DFT results

PET-MAD-S 1.6 (machine-learned potential) gives YGaSe2H2 (Pmm2) (remark: without LO-TO splitting) a highest Γ-point phonon frequency of 1166 cm^-1.
LDA predicts that trigonal Ge2BiGaS5 (#156) (remark: without LO-TO splitting) has a highest Γ-point phonon frequency of 298 cm^-1.
GFN1-xTB (tight binding) predicts that orthorhombic SnSi3C2Ge2 (#35) (remark: without LO-TO splitting) has a highest Γ-point phonon frequency of 751 cm^-1.
r²SCAN predicts that WMoN2 (Pmm2) (-0.75% uniaxial strain along [010]) (remark: without LO-TO splitting) has a highest Γ-point phonon frequency of 584 cm^-1.
PBEsol gives trigonal BaGa2H2 (#164) (uniaxial strain ε = -3% along [0001]) (remark: without LO-TO splitting) a highest Γ-point phonon frequency of 1383 cm^-1.
Experimentally, PbTiO3 (tetragonal perovskite, P4mm) has a highest zone-centre phonon of 626.8 cm⁻¹ (ceramic, 300 K, unpolarised Raman). PBEsol predicts that cubic lead titanium oxide (#221) (optimized from Pm-3m input geometry) (remark: without LO-TO splitting) has a highest Γ-point phonon frequency of 487 cm^-1.
PBEsol predicts that cubic Ti2NbPt (#225) (remark: without LO-TO splitting) has a highest Γ-point phonon frequency of 252 cm^-1.
PBEsol gives hexagonal VNbC2 (#187) (-3% (0001) biaxial strain, out-of-plane dimension fixed) (remark: without LO-TO splitting) a highest Γ-point phonon frequency of 715 cm^-1.
PBE+D3(BJ) gives monoclinic HfPtS4 (#10) (remark: without LO-TO splitting) a highest Γ-point phonon frequency of 347 cm^-1.
SevenNet-l3i5 (machine-learned potential) gives rhombohedral IrCo3GeSi3 (#146) (at 5 GPa) (remark: without LO-TO splitting) a highest Γ-point phonon frequency of 409 cm^-1.
RPBE gives tetragonal IrAl2 (#123) (uniaxial strain ε = +0.5% along [110]) (remark: without LO-TO splitting) a highest Γ-point phonon frequency of 360 cm^-1.
PBE gives rhombohedral ScYBiAlO6 (#146) (remark: without LO-TO splitting) a highest Γ-point phonon frequency of 629 cm^-1.